formula, symmetry, case, experiment, theory, result
NbRu3, P63/mmc, -, -, DFT (r2SCAN), average volume per atom 14.5 Å3/atom
PtSnO4, P2/m, (10-1) surface, -, DFT (r2SCAN), vacuum work function 6.25 eV
Bi4O7, P-1, -, "band gap 1.82 eV (powder, UV-vis diffuse reflectance)", hybrid DFT (HSE06), theoretical band gap 2.19 eV
PbSbO2Cl, Cmcm, -, "density 7.06 g/cm³ (nadorite, single crystal, calculated from X-ray cell)", r2SCAN+rVV10, crystallographic density D_x 7.07 g/cc; decomposition energy (negative if stable) -67 meV per atom; atomisation energy per atom 4.06 eV atom⁻¹